[DFT-PBE] Hg2SeTe (P3m1), (11-20) surface, 4.6 Å film: ionization potential = 5.36 eV
[DFT-PBEsol] Mg3P2 (P-3m1), (11-20) surface, 6.2 Å film: ionization potential = 4.66 eV
[DFT-r2SCAN] SnSb2S2Te2, neutral S-on-Te antisite defect (next to 3 Sb) in a sheet, in-plane strain ε_xx = ε_yy = -0.5%, 28 atoms per cell (remark: doubtful): ionization potential = 4.63 eV
[PBEsol+D3(BJ)] Sb3GaSeS3Te2 (Cm), ultrathin sheet, 2-layer-thick film (remark: doubtful): ionization potential = 5.55 eV
[DFT (LDA)] (0 1 0)-oriented ordered Hf0.5Zr0.5O2 surface (Pmmn), 7.1 Å thin film: ionization potential = 6.03 eV
[r²SCAN+rVV10] CdI2-type HfSe2, ultrathin sheet, 4-layer-thick film: ionization potential = 5.79 eV
[PBE+D3(BJ)] (11-20)-oriented InBP2 surface (R3m), 7.2 Å thin film: ionization potential = 4.98 eV
[DFT (LDA)] (1 0 0)-oriented Hg2ZnSeTe2 surface (Imm2), 6.6 Å thin film: ionization potential = 5.26 eV
[DFT-r2SCAN] (11-20)-oriented YNaOS surface (P3m1), 8.5 Å thin film: ionization potential = 5.01 eV
[DFT-PBE] Bi3Sb3Se4Te5, neutral Se-on-Te antisite (site 5 of 5) in a sheet, 30-atom cell (remark: doubtful): ionization potential = 5.21 eV
[PBE+D3(BJ)] MgCdZn2O4 (Cm), (010) surface, 8.3 Å film: ionization potential = 5.67 eV
[DFT-PBEsol] NbN (I41md), (110) surface, 5.1 Å film: ionization potential = 3.07 eV
[DFT-PBEsol] MgGeN2 (R3m), (11-20) surface, 6.4 Å film: ionization potential = 5.09 eV
[DFT-r2SCAN] 3R-GaSe, ultrathin sheet, 4-layer-thick film (remark: doubtful): ionization potential = 5.55 eV [expt.: GaSe (phase not stated): ionisation energy 5.4 eV]
[HSE06@PBE] ZrMo2O8 (P-3m1), ultrathin sheet, 2-layer-thick film: ionization potential = 9.99 eV
[r²SCAN+rVV10] (1 1 0)-oriented GaP surface, 11.7 Å thin film: ionization potential = 5.57 eV [expt.: ionisation energy 6.01 eV ((110) face)]
[DFT-PBEsol] (1 1 0)-oriented rutile-type SiO2 surface, 8.9 Å thin film: ionization potential = 7.75 eV [expt.: SiO2 (amorphous): ionisation energy 9.4 eV]
[DFT-PBEsol] MgTe3 (P-421m), (100) surface, 11.7 Å film (remark: doubtful: the cells may differ in a second way, such as a distortion that only some of them made, so their differences needn't come from the stated change): ionization potential = 5.19 eV
[r²SCAN+D3(BJ)] HfSSe (C2/m), sheet, 1 layer: ionization potential = 6.12 eV
[HSE06@PBE] Si3H, ultrathin sheet, outermost H replaced by F: ionization potential = 6.64 eV
[HSE06@PBE] Ge2PBr (Pmn2_1), ultrathin sheet, 2-layer-thick film: ionization potential = 5.72 eV
[PBE+D3(BJ)] (1 0 0)-oriented CsNa2BO3 surface (Pmmn), 11.7 Å thin film: ionization potential = 3.97 eV
[HSE06@PBE] KNaGeF6 (F-43m), (110) surface, 11.7 Å film: ionization potential = 10.21 eV
[PBE+D3(BJ)] α-PtO2 (P-3m1), ultrathin sheet, 3-layer-thick film: ionization potential = 6.94 eV